formula  space group  system  functional  average volume per atom [Å3/atom]  lab value
GaN  R3m, no. 160  -1.6% (0001) biaxial strain  r2SCAN meta-GGA  11.1  unstrained GaN (P63mc): volume 11.52 Å³/atom (diffraction)
IrAl7  Cmmm, no. 65  -  BEEF-vdW  15.3  -